| Formula | Space group | System | Theory | Remark | Result | experiment |
|---|---|---|---|---|---|---|
| Hf2CoPd9 | P4/mmm | - | PET-OMat-S (machine-learned potential) | - | formation energy per atom -0.57 eV atom⁻¹ | - |
| MnAl6Si2 | P-62m | - | hybrid DFT (HSE06) | - | calculated bandgap energy 0.00 eV | - |
| Ge6S3Se2Te | Cm | (001) in-plane biaxial strain of +2.4% | DFT (PBEsol) | - | mean atomic volume 22.2 Å^3/atom | - |
| D022 NbNi3 | - | -1% uniaxial strain parallel to [001] | DFT (r2SCAN) | - | density of states within about 0.2 eV of the Fermi energy 0.396 states/eV per atom; avg. Fermi velocity vF 4.239 10⁵ m/s; energy relative to the unstrained structure 0.886 meV atom⁻¹; σ_uniaxial (tensile > 0) -2.097 GPa | - |
| NiAg6 | R-3m | - | DFT (PBEsol) | - | mean atomic volume 15.8 Å^3/atom | - |
| Fe5Ge | P-3m1 | FM state | DFT (r2SCAN) | doubtful | mean atomic volume 12.1 Å^3/atom | - |
| Eu3SnSeTe3 | R3m | - | MACE-MPA-0 (machine-learned potential) | - | formation energy per atom -1.39 eV atom⁻¹ | - |
| double perovskite Ba2YSbO6 | Fm-3m | - | GW (G₀W₀@r²SCAN) | - | calculated smallest direct gap 6.223 eV; median photon energy of the optical transitions 11.37 eV | - |
| YPO4 (yttrium(III) phosphate) | I41/amd | - | DFT (PBEsol) | - | mean atomic volume 10.2 Å^3/atom | volume 11.94 Å³/atom (diffraction) |
| Ge2SnSSe2 | C2 | C2 order with 56% unlike pairs | optB86b-vdW | doubtful: it includes the strain energy of another functional's geometry | formation energy per atom -0.34 eV atom⁻¹ | - |
| SnBeS2 | R-3m | at 1.5 GPa | DFT (r2SCAN) | - | mean atomic volume 17.6 Å^3/atom | - |
| InGa4As3Sb2 | R3m | - | SOGGA | - | density of states within about 0.2 eV of the Fermi energy 0.030 states/eV per atom | - |
| BaSrAl4S8 | C222 | (100) in-plane biaxial strain of -1% | PET-MAD-S 1.6 (machine-learned potential) | - | energy relative to the unstrained structure 1.231 meV atom⁻¹; average in-plane stress (tensile positive) -0.803 GPa | - |
| ordered Ga0.2Al0.8N | I-4 | +2% uniaxial strain parallel to [110] | GW (G₀W₀@r²SCAN) | - | calculated bandgap energy 4.69 eV | - |
| GeTiSe3 | R-3 | - | MS0 | - | net spin moment 0.20 μB/atom | - |
| WIrNi2Ge2 | P4mm | - | PET-OMat-S (machine-learned potential) | - | formation energy per atom 0.00 eV atom⁻¹ | - |
| MnAu2Sn | Fm-3m | - | DFT-LDA | - | formation energy per atom 0.11 eV atom⁻¹ | - |
| SiNH6F | R3m | - | r²SCAN-L | - | median photon energy of the optical transitions 10.32 eV | - |
| Mg2PbGeO4 | Cm | - | DFT-LDA | - | calculated bandgap energy 1.55 eV | - |
| NiAg2CuAl4 | P3m1 | - | r²SCAN-L | - | density of states within about 0.2 eV of the Fermi energy 0.200 states/eV per atom | - |
| CsNa2Sb | Fm-3m | - | DFT (PBEsol) | - | bulk modulus B0 19 GPa | - |
| 2H-tungsten(IV) sulfide | - | shear strain of +3.6% between the [1-100] and [0001] directions | r²SCAN+D3(BJ) | - | energy relative to the unstrained structure 1.184 meV atom⁻¹; shear stress τ 0.558 GPa | - |
| Nb2Ge | I4/mmm | - | DFT (PBEsol) | - | mean atomic volume 16.7 Å^3/atom | - |
| vacancy-ordered double perovskite dipotassium hexabromoosmate | - | -1% uniaxial strain parallel to [111] | DFT (PBEsol) | - | density of states within about 0.2 eV of the Fermi energy 0.524 states/eV per atom; spin polarization P close to the Fermi level -95.47 %; maximum atom-resolved spin moment 1.284 Bohr magnetons; energy relative to the unstrained structure 0.291 meV atom⁻¹; σ_uniaxial (tensile > 0) -0.243 GPa | - |